When Al4P3As (space group #38) is calculated with GFN1-xTB (tight binding), the cell volume per atom is 21.4 Å³ per atom. We ran PBEsol on Ca2ZrHfO6 (calcium zirconium hafnium oxide) (space group #225) (remark: doubtful) and found that its direction-averaged hole mass m_h (harmonic mean) is 1.252 m0. We ran LDA on CdZn4Te5 (space group I-4m2) (+0.5% uniaxial strain along [001]) and found that its cell volume per atom is 28.3 Å³ per atom. We ran PBEsol on Cr (space group Im-3m) and found that its second-order elastic constant C44 is 106.6 GPa, its Poisson's ratio ν_H in the Hill approximation is 0.295, its isotropic aggregate V_P is 7.730 km s⁻¹, its v_t (polycrystal) is 4.171 km s⁻¹ and its Debye temperature from elastic wave velocities is 619.7 K. Experimentally, Cr (Im-3m) has a C44 of 99 GPa (bcc, 298 K), a Poisson's ratio of 0.21 (polycrystal, 295 K), a longitudinal speed of sound of 6.61 km/s (at 293 K), a transverse speed of sound of 4.005 km/s (polycrystal, 293 K) and a Debye temperature of 600 K (bulk value). We ran PBE on Ba2TiPbO6 (barium titanium lead oxide) (space group #38) ((001) in-plane biaxial strain of -1.5%) and found that its effective mass of electrons is 0.90 m0. When MgZn3O4 (space group P3m1) (-1% biaxial strain in the (0001) plane) is calculated with WC, the calculated E_g is 1.08 eV. When Mg0.25Zn0.75O (alloy, wurtzite, P63mc) is measured, the band gap is 3.8 eV (film, 300 K, optical absorption). We ran PBEsol on the In-Sn compound In3Sn (space group #59) and found that its DOS within ~0.2 eV of E_F is 0.512 states/eV per atom. When antiperovskite Mn3GaC (ferromagnetic (111) planes stacked antiferromagnetically) is calculated with PBEsol, the mass per unit volume is 7.630 g/cm³ and the mean nearest-neighbour (NN) spacing is 2.035 angstrom. When In3AlN4 (indium aluminum nitride) (space group #6) (-0.75% uniaxial deformation along [010]) is calculated with GFN1-xTB (tight binding), the strain energy per atom is 0.259 meV per atom and the uniaxial stress (tension positive) is -0.707 GPa. We ran PBEsol on the Au-In compound AuIn (space group #123) (initial space group Cmmm) (remark: doubtful) and found that its DOS within ~0.2 eV of E_F is 0.260 states/eV per atom and its mean carrier speed at the Fermi energy is 12.61 10⁵ m/s. We ran PET-OMat-S (machine-learned potential) on HfZr2TiO8 (hafnium zirconium titanium oxide) (space group #10) ((001) in-plane biaxial strain of +1%) and found that its strain energy per atom is 2.235 meV per atom and its average in-plane stress (σ_xx + σ_yy)/2 (tensile > 0) is 2.885 GPa. We ran PBE on NaLiTaNbO6 (space group #146) ((0001) in-plane biaxial strain of +1.2%) and found that its cell volume per atom is 11.9 Å³ per atom.